{"compound": "KLaHf2O6", "space_group": "#38", "method": "r2SCAN+rVV10", "hole mass (harmonic mean over directions) [m_e]": 1.359}
{"compound": "V2O5", "space_group": "#139", "experimental value": "V2O5 (Pmmn): volume 12.65 Å³/atom (diffraction)", "method": "PET-OMat-S (machine-learned potential)", "volume [Å³/atom]": 12.3}